When BaGd2Si3O10 (P21/m) is measured, the volume is 13.84 Å³/atom (diffraction). We ran DFT (r2SCAN) on BaGd2Si3O10 (space group P21/m) and found that its atomic volume is 13.9 Å3/atom. We ran DFT (r2SCAN) on Ti2NbV2B6 (space group Cmmm) and found that its bulk modulus K is 262 GPa. We ran DFT (r2SCAN) on NbVGe4 (space group C2/m) and found that its bulk modulus K is 147 GPa. When Rb3Mg2PuCl9 (space group P-3m1) is calculated with r2SCAN+U, the E_f is -2.21 eV atom⁻¹. When Rb3Bi3NpS8 (space group R-3m) is calculated with r2SCAN+rVV10, the magnetic moment is 0.00 Bohr magnetons per atom. We ran hybrid DFT (HSE06) on Mg2SBr2 (space group R-3m) and found that its calculated minimum direct energy gap is 5.23 eV and its calculated E_g^SOC is 4.95 eV. When Ba2Cu2FeF11 (space group P3_2) is calculated with r2SCAN+U, the m_e* (DOS) is 29 m₀, the effective density of states for electrons at T = 300 K is 4e+21 cm⁻³, the separation between the lowest conduction band and the next one of the same spin is 0.00 eV, the density of states effective mass of holes is 22 m₀, the effective density of states in the valence band at 300 K is 2.6e+21 cm⁻³ and the spacing between the uppermost valence band and the next one of like spin is 0.00 eV. When Co2ZrGa (space group P63/mmc) is calculated with DFT (r2SCAN), the density of states at the Fermi level is 0.57 per eV per atom. We ran DFT (r2SCAN) on Zr3CoB7 (space group Cmcm) and found that its bare plasma frequency ω_pl is 3.14 eV, its root-mean-square Fermi velocity is 3.65 ×10⁵ m/s, its ρ_0 × λ is 19.4 ×10⁻¹⁶ Ω m², its lowest Drude plasma frequency is 2.87 eV, its maximum plasma frequency is 3.49 eV and its product of bulk resistivity and mean free path (ρ_0λ) along the optimal axis is 16.3 ×10⁻¹⁶ Ω m². We ran r2SCAN+U on Ba3Fe2TiO9 (space group P6_3mc) and found that its bulk modulus K is 133 GPa. We ran r2SCAN+rVV10 on CsAmCdPo3 (space group Cmcm) and found that its magnetic moment is 0.00 Bohr magnetons per atom. When Sr2MnPt4Sb3 (space group P-4m2) is calculated with DFT (r2SCAN), the atomic volume is 22.5 Å3/atom. We ran r2SCAN+rVV10 on Cs3Tl2Br7 (space group I4/mmm) and found that its unscreened plasma energy of the conduction electrons is 2.27 eV, its minimum unscreened plasma energy over polarizations is 0.07 eV, its energy of the lowest plasmon mode is 1.38 eV, its interband absorption edge is 2.06 eV, its optical transparency window width ΔE above the plasmon is 0.69 eV and its solar-weighted absorptance of an optically thick sample is 74 %. When Mg2FeAsO6 (space group R3) is calculated with r2SCAN+U, the principal component of the electric field gradient at the iron site is 2.21 ×10²¹ V/m², the EFG asymmetry parameter η at the Fe site is 0.02, the principal component of the electric field gradient at the arsenic site is 1.11 ×10²¹ V/m², the EFG asymmetry parameter η at the As site is 0.01, the magnitude of the As quadrupole coupling constant is 8.33 MHz and the position of the highest-frequency peak in the arsenic NQR spectrum is 4.17 MHz. We ran DFT (r2SCAN) on MgNiIr2B (space group P4/mmm) and found that its first-neighbor distance r(Ni–B) is 1.93 Å, its first-neighbor distance r(Ir–B) is 2.04 Å and its first-neighbor distance r(Mg–Ir) is 2.81 Å. We ran r2SCAN+rVV10 shifted to the HSE06 gap on CsKNaAs (space group P-3m1) and found that its calculated offset of the absorption onset above the band gap is 0.23 eV, its direct optical absorption onset E_onset at 10 μm⁻¹ is 1.90 eV, its α_dir(589 nm) is 33 per μm and its limiting efficiency of a 0.5-micrometre-thick solar cell based on the direct absorption spectrum is 24.0 %.